{"formula": "cubic potassium trifluorozincate", "measured": "volume = 13.29 Å³/atom (diffraction)", "xc": "DFT (r2SCAN)", "atomic volume [Å^3/atom]": 13}
{"formula": "monoclinic RhOF(100)", "sg": "P2_1/c", "xc": "DFT (r2SCAN)", "VBM depth below vacuum [eV]": 5.4}
{"formula": "LiGaO2", "sg": "Pna21", "measured": "optical gap = 5.6 eV (at an unstated temperature, on a sample made by ion exchange)", "xc": "hybrid DFT (HSE06)", "calculated band gap Eg [eV]": 5.1}
{"formula": "orthorhombic intermetallic LaCu4Al", "sg": "Cmmm", "xc": "BEEF-vdW", "atomic volume [Å^3/atom]": 17}
{"formula": "monoclinic InGe2TaO8", "sg": "C2/c", "xc": "DFT (r2SCAN)", "atomic volume [Å^3/atom]": 11}
{"formula": "LiNbTe2", "sg": "P63/mmc", "xc": "r2SCAN+rVV10", "ρ [g/cm^3]": 6.52, "energy of cohesion [eV atom⁻¹]": 4.13}
{"formula": "Rb3TlNb4N8", "sg": "P212121", "xc": "DFT (r2SCAN)", "atomic volume [Å^3/atom]": 19}
{"formula": "BAs (dopant: Be, doping density: 10^19.2/cm³, growth: 900 °C at anion share 0.5)", "xc": "HSE (25% exact exchange, 33% in cubic BN) defect energies in mass action", "log₁₀ of the hole density in cm⁻³": 19.20, "chemical-potential supersaturation [eV]": 0.0831}